Benchmark for Zr6FeAl2 (P-62m)

Lattice constant c. Calculations give 3.277 Å with PBEsol and 3.312 Å with r2SCAN. In the lab it is 3.36 Å (diffraction).

Lattice constant a. Calculations give 7.942 Å with r2SCAN and 7.861 Å with PBEsol. Measurements give 7.921 Å (diffraction).

Volume. Calculations give 20.28 Å³/atom with r2SCAN, 20.02 Å³/atom with MACE-MPA-0 (machine-learned potential), 19.4 Å³/atom with SOGGA, 20.11 Å³/atom with r2SCAN+rVV10, 19.5 Å³/atom with PBEsol and 20.19 Å³/atom with PBE. Measurements give 20.29 Å³/atom (diffraction).